Simulation summary

At the HSE06 level, tetragonal zirconium palladium bismuth antimonide (Zr$_{3}$Pd$_{4}$Bi$_{2}$Sb$_{2}$) (space group I-42m, no. 121) shows a calculated band gap of 0.59 eV.

At the HSE06 level, rhombohedral rubidium ytterbium oxide (RbYbO$_{2}$) (space group R-3m, no. 166) shows a calculated band gap of 4.59 eV.

According to HSE06, monoclinic cesium yttrium magnesium selenide (CsYMgSe$_{3}$) (space group P2$_{1}$/m, no. 11) has a calculated band gap of 3.20 eV.

According to HSE06, YbAgBi (space group P63mc) has a calculated band gap of 0.00 eV.

At the r2SCAN level, orthorhombic intermetallic Cu$_{2}$Au$_{3}$In (space group Cmmm, no. 65) shows a calculated band gap of 0.00 eV.

According to HSE06, NaYGe2Br8 (space group P-1) has a calculated band gap of 3.55 eV.

At the HSE06 level, monoclinic potassium silver hafnium sulfide (KAgHfS$_{3}$) (space group P2$_{1}$/m, no. 11) shows a calculated band gap of 1.82 eV.

At the r2SCAN level, orthorhombic intermetallic Sr$_{3}$Ag$_{3}$Au$_{8}$ (space group Immm, no. 71) shows a calculated band gap of 0.00 eV.

According to r2SCAN, orthorhombic Ag$_{5}$(SeO$_{4}$)F$_{2}$ (space group Amm2, no. 38) has a calculated band gap of 0.00 eV.

According to HSE06, tetragonal magnesium cadmium zinc oxide (Mg$_{2}$CdZnO$_{4}$) (space group I-42m, no. 121) has a calculated band gap of 2.99 eV.

According to HSE06, Na3US4 (space group Cmmm) has a calculated band gap of 2.30 eV.

At the r2SCAN+rVV10 level, tetragonal intermetallic Cs$_{2}$YbMgBi$_{2}$ (space group P-4m2, no. 115) shows a calculated band gap of 0.12 eV.

At the HSE06 level, GeSe (space group Pmmn) shows a calculated band gap of 0.43 eV. Measurements on GeSe (Pnma) find a band gap of 1.0 eV (single crystal, optical absorption).

According to HSE06, cubic sodium barium copper hydride (NaBa$_{2}$CuH$_{6}$) (space group Fm-3m, no. 225) has a calculated band gap of 1.69 eV.

According to HSE06, monoclinic thallium calcium tantalum oxide (Tl$_{2}$CaTa$_{2}$O$_{7}$) (space group C2/m, no. 12) has a calculated band gap of 2.83 eV.

According to r2SCAN, tetragonal intermetallic Pd$_{6}$PtAu (space group P4/mmm, no. 123) has a calculated band gap of 0.00 eV.